Calculated properties

perovskite KMgF3 in Pm-3m was studied in HSE06@PBE, where its computed direct gap E$_g$,dir equals 9.857 eV.
Within r2SCAN+D3(BJ), SnBr4 in P-43m is found to have a computed direct gap E$_g$,dir of 2.399 eV.
Experimentally, unstrained BaTiO3 (Pm-3m) has a band gap of 3.41 eV (thermal gap from high-temperature equilibrium conductivity (above 600 C), conductivity minimum vs PO2). Within hybrid DFT (HSE06), cubic BaTiO3 in Pm-3m (+2.4% biaxial strain in the (001) plane) is found to have a computed direct gap E$_g$,dir of 3.044 eV.
Within rev-vdW-DF2, ordered MoS$_{1.5}$Se$_{0.5}$ in P2$_1$/m (-1.2% biaxial strain parallel to (001)) is found to have a computed direct gap E$_g$,dir of 1.259 eV.
Within HSE06@PBE, InGa$_2$Al$_3$As$_6$ in Pm (+4.5% [010]/[001] shear strain) is found to have a computed direct gap E$_g$,dir of 1.386 eV.
Within HSEsol, ordered In$_{0.2}$Ga$_{0.2}$Al$_{0.6}$As in R3m (+0.75% biaxial strain parallel to (0001)) is found to have a computed direct gap E$_g$,dir of 0.990 eV.
In experiments on unstrained CdF2 (Fm-3m), the smallest direct gap is 8.7 eV. fluorite CdF2 in Fm-3m (+1% biaxial strain in the (111) plane) was studied in GW (G₀W₀@PBE), where its computed direct gap E$_g$,dir equals 6.037 eV.
Within DFT (LDA), ordered HfS$_{1.75}$Se$_{0.25}$ in R3m is found to have a computed direct gap E$_g$,dir of 0.409 eV.
Within HSE06@PBE, NaLuSe$_2$ in R$\bar{3}$m is found to have a computed direct gap E$_g$,dir of 3.812 eV.
Within DFT-PBE, ordered In$_{0.75}$Ga$_{0.25}$N in Pm (uniaxial strain ε = +3% along [010]) (remark: doubtful: the gap is so narrow that the bands may be crossed or inverted) is found to have a computed direct gap E$_g$,dir of 0.091 eV.
In experiments on unstrained MgSiO3 (enstatite, Pbca), the band gap is 8.8 eV (300 K, normal-incidence specular reflectance). Within RPBE, magnesium metasilicate in C2/m (-3% biaxial strain parallel to (100)) is found to have a computed direct gap E$_g$,dir of 5.503 eV.
Within DFT-PBE, Ba$_2$SrTi$_3$O$_9$ in Amm2 is found to have a computed direct gap E$_g$,dir of 2.275 eV.
ordered SnZr$_{0.5}$Ti$_{0.5}$O$_3$ in P4mm (P = 4 GPa) was studied in DFT-PBE, where its computed direct gap E$_g$,dir equals 2.336 eV.
Within DFT (r2SCAN), ordered Sn$_{0.25}$Si$_{0.75}$C in P$\bar{4}$3m is found to have a computed direct gap E$_g$,dir of 2.090 eV.
In$_6$P$_5$As in Pm was studied in hybrid DFT (HSE06), where its computed direct gap E$_g$,dir equals 1.296 eV.
ordered AlSe$_{0.25}$S$_{0.75}$ in P3m1 was studied in revPBE+D3(BJ), where its computed direct gap E$_g$,dir equals 2.350 eV.
A 2D slab of PbBi$_2$Se$_4$ (uniaxial strain of +3% in the sheet plane, transverse to the shortest primitive vector) was studied in HSE06@PBE, where its computed direct gap E$_g$,dir equals 1.509 eV.
Within HSE06@PBE, ordered Cd$_{0.5}$Zn$_{0.5}$S in R3m ((0001) in-plane biaxial strain of -3%, no out-of-plane cell relaxation) is found to have a computed direct gap E$_g$,dir of 2.335 eV.
Experiment gives unstrained AlP (zincblende, F-43m) a smallest direct gap of 3.63 eV (at zone centre, extrapolated to 0 K). Within vdW-DF2, zinc-blende AlP in F-43m (+3% biaxial strain in the (111) plane) is found to have a computed direct gap E$_g$,dir of 2.416 eV.
Na2CuBr3 in P-3m1 was studied in hybrid DFT (HSE06), where its computed direct gap E$_g$,dir equals 3.240 eV.
Within HSE06@PBE, tetragonal potassium hexafluoroantimonate(V) in P4$_2$/mcm is found to have a computed direct gap E$_g$,dir of 7.506 eV.
InGaSe2 in I222 (+2% biaxial strain in the (001) plane, other dimensions held) was studied in DFT-PBEsol, where its computed direct gap E$_g$,dir equals 0.209 eV.
Experimentally, LaScO3 (Pnma) at ambient pressure has a band gap of 6.0 eV (onset of optical conductivity). lanthanum scandate in R$\bar{3}$c (P = 4 GPa) was studied in GW (G₀W₀@PBE), where its computed direct gap E$_g$,dir equals 6.147 eV.
Measurements on unstrained HfO2 (monoclinic, P21/c) find a smallest direct gap of 5.61 eV (powder, 300 K, diffuse reflectance). Within HSE06@PBE, t-hafnia (uniaxial strain ε = -1.5% along [100]) is found to have a computed direct gap E$_g$,dir of 6.454 eV.
Within hybrid DFT (HSE06), ordered Hf$_{0.5}$Ti$_{0.5}$O$_2$ in Pc (uniaxial strain ε = -1.5% along [001]) is found to have a computed direct gap E$_g$,dir of 5.141 eV.
Experimentally, PbS0.5Se0.5 (alloy, Fm-3m) at ambient pressure has a band gap of 0.33 eV (300 K). ordered PbS$_{0.5}$Se$_{0.5}$ in R$\bar{3}$m (P = 2 GPa) was studied in rev-vdW-DF2, where its computed direct gap E$_g$,dir equals 0.248 eV.
Within DFT (LDA), cubic BaCl2 in Fm-3m (+1% uniaxial strain along [001]) is found to have a computed direct gap E$_g$,dir of 5.266 eV.
Within PBE0@PBE, Rb3Cl2Br in P-3m1 (on the lattice of Cs3Cl2Br) is found to have a computed direct gap E$_g$,dir of 6.039 eV.
Within DFT-PBEsol, Zr2PbSiO8 in I-4 is found to have a computed direct gap E$_g$,dir of 2.043 eV.
Within HSE06@PBE, a sheet of AlGa5Se6 (+0.75% biaxial strain in its plane) is found to have a computed direct gap E$_g$,dir of 2.629 eV.
Within DFT (LDA), MgSO4 in Cmcm (-0.75% uniaxial strain along [010]) is found to have a computed direct gap E$_g$,dir of 5.664 eV.
Within revPBE, Ba$_2$GaTaO$_6$ in P4/mmm is found to have a computed direct gap E$_g$,dir of 1.779 eV.